Compound & Symmetry & System & measured & Theory & Remark & Result \\
\hline
wurtzite indium nitride & - & biaxial ε$_∥$ = -0.75%, (10$\bar{1}$0) plane & unstrained InN (P63mc): volume = 15.39 Å³/atom (diffraction) & GFN1-xTB (tight binding) & - & volume per atom 17.3 Å³ per atom \\
In2GaAlS6 & P-6m2 & - & - & DFT-PBE & - & enthalpy of formation -0.60 eV/atom \\
wurtzite cadmium selenide & P6$_3$mc & biaxial ε$_∥$ = +1.5%, (0001) plane & unstrained CdSe (P63mc): volume = 28.05 Å³/atom (diffraction) & SevenNet-0+D3(BJ) (machine-learned potential) & - & volume per atom 29.2 Å³ per atom \\
NiWO$_4$ (nickel tungstate) & P2/c & FM state & NiWO4 (P2/c): ordered moment = 2.25 μB (for Ni, by neutron diffraction, on a single crystal) & DFT (LDA) & - & maximum local spin moment 1.522 μ_B \\
indium gallium nitride (InGaN$_2$) & P$\bar{4}$m2 & - & In0.5Ga0.5N (alloy, wurtzite, P63mc): band gap = 1.75 eV (film, 295 K, optical absorption) & PBE0@PBE & - & calculated lowest direct band-gap energy E$_{dir}$ 1.965 eV \\
Hg3Zn3SeTe5 & P3m1 & - & - & Stillinger-Weber (force field) & - & volume per atom 29.8 Å³ per atom \\
Sc$_2$AsPO$_8$ & I$\bar{4}$m2 & biaxial ε$_∥$ = -0.75%, (001) plane & - & PET-OMat-S (machine-learned potential) & - & volume per atom 11.3 Å³ per atom \\
lead titanium manganese oxide (Pb$_2$TiMnO$_6$) & P4/mmm & - & - & PET-OMat-S (machine-learned potential) & - & volume per atom 12.2 Å³ per atom \\
magnesium tin lead bromide (MgSnPbBr$_6$) & P312 & pressurized to 8 GPa & - & DFT-PBEsol & - & lowest ω$_{opt}$(Γ) (< 0 if imaginary) -28.40 cm^-1; average electronic part of the relative permittivity 6.167; directionally averaged long-wavelength refractive index 2.483 \\
indium gallium telluride (InGa$_3$Te$_4$) & P3m1 & biaxial ε$_∥$ = -1%, (0001) plane & - & PBE+D3(BJ) & - & strain energy per atom 1.663 meV/atom; mean biaxial stress (tension positive) -0.825 GPa \\
cobalt nickel silicide (Co$_3$NiSi$_8$) & Pm$\bar{3}$m & pressurized to 8 GPa & - & AM05 & - & DOS near E$_F$ (about ±0.4 eV) 0.278 states/eV per atom \\
AgAuBi$_2$ intermetallic & Immm & - & - & SCAN & - & DOS near E$_F$ (about ±0.2 eV) 0.435 states/eV per atom; average Fermi velocity 7.848 10⁵ m/s \\
CSi5N8 & I-4 & - & - & revPBE & - & calculated lowest direct band-gap energy E$_{dir}$ 2.599 eV \\
hafnium zirconium oxide (HfZr$_3$O$_8$) & I$\bar{4}$2m & pressurized to 6 GPa & - & DFT-PBEsol & - & lowest ω$_{opt}$(Γ) (< 0 if imaginary) 106.8 cm^-1 \\
Mg$_2$AsCl & P3m1 & - & - & PBE+D3(BJ) & - & bulk modulus B$_0$ 51 GPa \\
MnO2 & I4/m & spins ferromagnetic & MnO2 (rutile, P42/mnm): ordered moment = 2.34 μB (for Mn, neutron scattering) & DFT-PBE & - & maximum local spin moment 2.796 μ_B \\
Mg5ZnO6 & Cmmm & at 2.5 GPa & - & optB88-vdW & - & volume per atom 9.6 Å³ per atom \\
NaCl-type chromium monocarbide & - & - & - & SevenNet-l3i5 (machine-learned potential) & - & volume per atom 8.6 Å³ per atom \\
tungsten molybdenum sulfide (WMoS$_4$) & P$\bar{6}$m2 & biaxial ε$_∥$ = -1.2%, (0001) plane & - & PBE+D3(BJ) & - & electron effective mass m* 0.51 m_e \\
CsN3 & P4/mmm & - & - & HSE06@PBE & - & calculated lowest direct band-gap energy E$_{dir}$ 5.111 eV \\
trigonal cesium antimony bromide & P$\bar{3}$m1 & - & optical gap = 2.3 eV (trigonal) & DFT-HSE06 & - & calculated E$_g$ 2.59 eV \\
In4GaP4As & Cm & -1% biaxial strain in the (001) plane & - & DFT-PBE & - & electron effective mass m* 0.05 m_e \\
ZnSe$_2$ (zinc diselenide) & P$\bar{3}$m1 & - & - & revPBE+D3(BJ) & - & volume per atom 19.1 Å³ per atom \\
Ge$_2$SbGaTe$_5$ & P3m1 & biaxial ε$_∥$ = +1.5%, (0001) plane & - & rev-vdW-DF2 & - & lattice parameter a 4.258 Å; lattice parameter c 16.41 Å; theoretical density 6.281 g/cm³; mean distance to the closest neighbouring atom 2.942 Å; minimum first-shell distance around Ge 2.950 Å; maximum first-shell bond length around germanium 3.009 Å \\
indium gallium phosphide (InGa$_5$P$_6$) & Cm & - & - & GFN1-xTB (tight binding) & - & bulk modulus B$_0$ 71 GPa \\
NaPF$_6$ (sodium hexafluorophosphate) & Fm$\bar{3}$m & - & - & DFT-PBE & - & arithmetic mean of the Voigt and Reuss shear moduli 13.89 GPa; Hill-averaged Young's modulus 36.32 GPa; C$_{11}$ 71.42 GPa; C$_{12}$ 11.43 GPa; C$_{44}$ 7.81 GPa \\
HfSSe & P3m1 & - & - & MACE-MPA-0+D3(BJ) (machine-learned potential) & - & lowest ω$_{opt}$(Γ) (< 0 if imaginary) 127.4 cm^-1 \\
rock-salt VO & Fm-3m & +3% biaxial strain in the (110) plane, other dimensions held & - & DFT-PBEsol & - & net magnetization 0.00 μB per atom \\
zinc indium gallium oxide (Zn$_3$InGaO$_6$) & R3m & - & - & DFT-PBE & - & lattice parameter a 3.332 Å; lattice parameter c 41.96 Å; theoretical density 5.887 g/cm³; mean distance to the closest neighbouring atom 1.999 Å; minimum first-shell distance around Ga 1.924 Å; maximum first-shell bond length around gallium 2.001 Å \\
lanthanum iron aluminum oxide (LaFeAl$_2$O$_6$) & R32 & - & - & DFT-r2SCAN & not the ground state; doubtful: it includes the strain energy of another functional's geometry & enthalpy of formation -2.93 eV/atom \\
zinc-blende CdTe & F-43m & +0.5% uniaxial strain along [001] & unstrained CdTe (F-43m): highest zone-centre phonon = 141 cm⁻¹ (Raman scattering) & Stillinger-Weber (force field) & without LO-TO splitting & highest-frequency Γ mode without LO–TO splitting 170 cm^-1 \\
ScAsO4 & I-4 & on the lattice of AlAsO4 & - & DFT-PBE & - & calculated E$_g$ 4.49 eV \\